DFT results

According to HSE06 hybrid DFT, RuAgF6 in P-31c, no. 163 has a net moment of 0.38 μB per atom. According to DFT-LDA, VMnAl2 in P4/mmm, no. 123 (+3% (001) biaxial strain, out-of-plane dimension fixed) has a net moment of 0.51 μB per atom. At the PBEsol+SOC level, Fe5Mn3 in I4/mmm, no. 139 shows a net moment of 1.79 μB per atom. According to r2SCAN meta-GGA, Sr2RuFeO6 in C2/m, no. 12 (uniaxial strain ε = +1% along [100]) has a net moment of 0.80 μB per atom. At the DFT (PBEsol) level, CrGa in P21, no. 4 (remark: doubtful: it relaxed to a cell whose proportions differ from the given one's by over 8%) shows a net moment of 0.00 μB per atom. According to DFT (PBEsol), MnS (manganese sulfide) in R-3m, no. 166 has a net moment of 0.00 μB per atom. At the WC level, CuMnO2 in P-1 shows a net moment of 0.00 μB per atom. At the r2SCAN meta-GGA level, CrAl in Cmcm shows a net moment of 1.39 μB per atom. According to r2SCAN meta-GGA, GdCoGe3 in I4mm, no. 107 has a net moment of 1.39 μB per atom. At the r2SCAN meta-GGA level, Fe3SnCd2 in P4/mmm, no. 123 (lattice fixed to that of Fe3GaCd2) shows a net moment of 1.33 μB per atom. According to WC, BaSr2FeO5 in Immm, no. 71 (spins antiparallel between neighbouring (110) planes) (remark: doubtful) has a net moment of 0.03 μB per atom. According to HSE06 hybrid DFT, Ti9Mn3CN2 in P-3m1, no. 164 has a net moment of 0.56 μB per atom. According to N12, WV2S2Se4 in P3m1, no. 156 has a net moment of 0.14 μB per atom. According to r2SCAN meta-GGA, Mn3Pt in P-4m2, no. 115 (+4.5% (100) biaxial strain) has a net moment of 0.00 μB per atom. At the DFT (PBEsol) level, NbAlCo2 in Amm2 shows a net moment of 0.06 μB per atom. In experiments on NbAlCo2 (Fm-3m), the saturation moment per atom is 0.3375 μB. According to DFT-LDA, CoCu2Pt2Pd4 in Imm2, no. 44 has a net moment of 0.33 μB per atom. According to DFT (PBEsol), RaCr2Bi2 in I4/mmm (-1% biaxial strain in the (110) plane) has a net moment of 0.00 μB per atom. According to DFT (PBEsol), La2Fe17 in R-3m, no. 166 has a net moment of 1.61 μB per atom. According to HSE06 hybrid DFT, Mn5Fe2Ni7 in P4/mmm, no. 123 (+1.2% (001) biaxial strain) has a net moment of 2.39 μB per atom. According to optB88-vdW+SOC, Co4Ga in I4/m, no. 87 has a net moment of 0.99 μB per atom. At the r2SCAN meta-GGA level, MoMn2Al5 in I4/mmm (-1.5% uniaxial strain along [100]) shows a net moment of 0.63 μB per atom. According to optB88-vdW, RuF2Br2 in Cmmm, no. 65 (remark: not the ground state) has a net moment of 0.39 μB per atom. At the PBEsol+U level, K6Fe2O5 in Cm, no. 8 (uniaxially strained by +1.6% along [001], zero transverse strain) shows a net moment of 0.00 μB per atom. According to DFT (PBEsol), FeRh2In in P4/mmm, no. 123 (FM configuration) has a net moment of 1.05 μB per atom.